Calculated properties

formula, space group, case, theory, remark, highest phonon wavenumber at q = 0 (without LO–TO splitting) [1/cm], observed
tetragonal Pt5GaP, P4/mmm, uniaxial [110] strain of -1.5%, r2SCAN, without LO-TO splitting, 358, -
orthorhombic strontium hafnate (SrHfO3), Cmcm, -1.5% equibiaxial strain in (001), PBEsol, without LO-TO splitting, 733, -
monoclinic RbC2N2Br, C2/m, -, PBEsol, without LO-TO splitting, 2138, -
Ba2Bi2O2Se3, C2/m, -, PBEsol, without LO-TO splitting, 518, -
orthorhombic Fe5As, Cmmm, -, PBEsol, without LO-TO splitting, 317, -
chalcopyrite beryllium silicon nitride, -, at a pressure of 2.5 GPa, r2SCAN, without LO-TO splitting, 912, -
orthorhombic Hf6ZnAg5, Cmm2, -, r2SCAN, without LO-TO splitting, 168, -
RbAgTiF6, P312, on the lattice of KAgTiF6, r2SCAN+D3(BJ)-ATM, without LO-TO splitting, 607, -
orthorhombic NiGe, Pnma, -, PET-OMAD-S (machine-learned potential), without LO-TO splitting, 277, -
orthorhombic SrCa2Ga4, Immm, +3.6% equibiaxial strain in (001), HSE06, "doubtful: differences from other cells or methods may come from unequal k-meshes, smearings or other settings; without LO-TO splitting", 194, -
tetragonal Fr2K2OBr2, I4/mmm, lattice parameters set to Fr2K2OI2 values, PBEsol, without LO-TO splitting, 270, -
CaRhP, P63/mmc, -, PBEsol, without LO-TO splitting, 369, -
YAuIn, P-62m, -, HSE06, without LO-TO splitting, 170, -
tetragonal Tl2SbBi, I-42d, -, PET-MAD-S 1.6 (machine-learned potential), without LO-TO splitting, 141, -
cubic rubidium auride (RbAu), Fm-3m, lattice parameters set to CsAu values, PBEsol, without LO-TO splitting, 53, -
tetragonal K2SbO3F, I4mm, -, r2SCAN, without LO-TO splitting, 706, -
orthorhombic bismuth(III) phosphate (BiPO4), Cmcm, at a pressure of 4 GPa, PBEsol, without LO-TO splitting, 1050, BiPO4 (P21/c) at ambient pressure: highest zone-centre phonon = 1076 cm⁻¹ (FTIR of powder)
wurtzite MnO, P63mc, -, r2SCAN, not the ground state; without LO-TO splitting, 442, "MnO (antiferromagnetic, rhombohedrally distorted rocksalt, Fm-3m): highest zone-centre phonon = 292 cm⁻¹ (single crystal, 5 K, far-infrared reflectivity)"
BN, F-43m, -1.2% uniaxial strain along [001], r2SCAN, without LO-TO splitting, 1056, "unstrained BN (zinc blende, F-43m): highest zone-centre phonon = 1055 cm⁻¹ (UV Raman)"
orthorhombic VRuO4, Cmmm, -, r2SCAN, "doubtful: the cells may be in different spin or electronic states, so their differences needn't come from the stated change; without LO-TO splitting", 732, -
rhombohedral ordered AgGa1.5Al1.5, R32, -, HSE06, without LO-TO splitting, 333, -
trigonal Ta4Nb2C3, P3m1, -, PET-OMAD-S (machine-learned potential), without LO-TO splitting, 660, -
orthorhombic SrAuZn2Sn, Imm2, -, PBEsol, without LO-TO splitting, 192, -
orthorhombic B2NP, Pmn2_1, at a pressure of 12 GPa, r2SCAN, without LO-TO splitting, 1043, -